First-principles data

Within HSE06@PBE, ilmenite-type magnesium metagermanate is found to have a calculated VBM–CBM gap of 5.73 eV. As measured, MgGeO3 (Pbca) has an optical gap of 5.68 eV (polycrystal, 295 K, diffuse reflectance).